DFT results

[DFT-PBEsol] Al2Ga3InN6 (space group #146), (11-20) in-plane biaxial strain of -1%: electron effective mass = 0.20 m_e
[vdW-DF-C09] CoSrNaH6 (space group #216): electron effective mass = 0.70 m_e
[PET-OMat-S+D3(BJ) (machine-learned potential)] Na2UO4 (space group Pbam), +3% shear strain between [010] and [100]: energy relative to the unstrained cell = 1.179 meV/atom, shear stress = 0.912 GPa
[PET-OMat-S (machine-learned potential)] Ni9Fe2As (space group #123): volume = 11 Å³/atom
[PET-OMat-S (machine-learned potential)] TiNiAgAl (space group F-43m) (remark: without LO-TO splitting): highest zone-center phonon = 320 cm-1
[TM] MnRhBi3 (space group Cmmm): magnetic moment = 0.8 μB/atom
[DFT-HSE06] Al5ZrC4 (space group #156) (remark: without LO-TO splitting): highest zone-center phonon = 665 cm-1
[DFT-PBEsol] TaIrGe (space group P-43m): longitudinal speed of sound in a polycrystal = 4.314 km/s, transverse speed of sound in a polycrystal = 2.051 km/s, elastic Debye temperature = 259.7 K
[DFT (LDA)] C6H9N3S2 (space group #4), (001) in-plane biaxial strain of -2.4%: hole mass (harmonic mean over directions) = 7.418 m_e
[DFT-r2SCAN] PbTh (space group #141): volume = 31 Å³/atom [measured: volume 29.15 Å³/atom (diffraction)]
[DFT-PBEsol] WMnPbO6 (space group #149): shear modulus (Hill average) = 47.45 GPa, Young's modulus (Hill average) = 124.1 GPa, elastic constant C11 = 230.6 GPa, elastic constant C12 = 107.2 GPa, elastic constant C13 = 66.29 GPa, elastic constant C33 = 112.2 GPa
[DFT-PBEsol] CdSn4S5 (space group I4/mmm): volume = 23 Å³/atom
[DFT-PBEsol] Pd3NiFe12 (space group #221): magnetic moment = 2.2 μB/atom
[DFT-r2SCAN] K2TeO2F4 (space group I4/m), on the lattice of Rb2TeO2F4 (remark: doubtful): hole mass (harmonic mean over directions) = 9.116 m_e
[BEEF-vdW] Mn3ZrHfGe4 (space group #42) (remark: doubtful: it includes the strain energy of another functional's geometry): formation energy = -0.4 eV/atom
[HLE16] Y5N3O3 (space group #25): electron effective mass = 1.08 m_e
[rev-vdW-DF2] Mg2ZnCdO4 (space group P1), P1 order (remark: doubtful: it includes the strain energy of another functional's geometry): energy relative to the C2/m order = 1.964 meV/atom
[DFT-PBEsol] Ru3WCu2Ti2 (space group #99): volume = 14 Å³/atom
[DFT-HSE06] Sn2Pd4Mg3 (space group #164): density of states within about 0.2 eV of the Fermi level = 0.245 states/eV per atom
[DFT-r2SCAN] Mn2HfCa3O9 (space group #164), in the unit cell of Sr3HfMn2O9: magnetic moment = 0.0 μB/atom
[DFT-PBEsol] Ga2Al2N3As (space group #156), -3.6% uniaxial strain parallel to [0001]: density of states within about 0.2 eV of the Fermi level = 0.102 states/eV per atom, energy relative to the unstrained cell = 11.63 meV/atom, uniaxial stress, positive in tension = -7.345 GPa
[DFT-HSE06] AlIn5P5Sb (space group #25), -2% uniaxial strain parallel to [100]: theoretical band gap = 0.8 eV
[PET-MAD-S 1.6 (machine-learned potential)] WSi (space group P213), +4.5% uniaxial strain along [111], other dimensions held: energy relative to the unstrained cell = 34.28 meV/atom, uniaxial stress, positive in tension = 16.68 GPa
[LAK] CdRb4As2 (space group #166) (remark: doubtful: it includes the strain energy of another functional's geometry): formation energy = -0.5 eV/atom
[DFT-r2SCAN] AlIn2Sb3 (space group #139), -3% uniaxial strain parallel to [110]: theoretical band gap = 0.0 eV
[rigid-ion Morse (force field)] Cu2SrO2 (space group #141) (remark: doubtful: it relaxed to a cell whose proportions differ from the given one's by over 8%): volume = 14 Å³/atom
[GFN1-xTB (tight binding)] Ti4N3 (space group #166) (remark: without LO-TO splitting): highest zone-center phonon = 437 cm-1
[DFT-r2SCAN] Nb3CrAl2B2 (space group P3m1): lattice constant a = 3.125 Å, lattice constant c = 13.56 Å, density = 5.884 g/cm³, mean distance to the nearest neighbour = 2.316 Å
[TASK] pyrite-type GeN2 (space group Pa-3): onset of strong absorption (10 per μm) = 4.677 eV, reflectance at 589 nm = 17.90 %, refractive index at 589 nm = 2.467, extinction coefficient at 589 nm = 0.000, refractive index at 193 nm = 3.304, extinction coefficient at 193 nm = 0.598
[HSE06+D3(BJ)] C2As2F12N2Te4 (space group #14), pressure: 4 GPa (remark: doubtful): hole mass (harmonic mean over directions) = 2.168 m_e
[non-SCC DFTB (tight binding)] SiO2 (space group #14), (001) in-plane biaxial strain of -3%: volume = 15 Å³/atom [measured: unstrained SiO2 (P3221): volume 12.55 Å³/atom (diffraction)]
[PET-OMat-S (machine-learned potential)] PbGeSi4N8 (space group #82): elastic constant C44 = 142.9 GPa, Poisson's ratio (Hill average) = 0.271, longitudinal speed of sound in a polycrystal = 8.105 km/s, transverse speed of sound in a polycrystal = 4.545 km/s, elastic Debye temperature = 672.5 K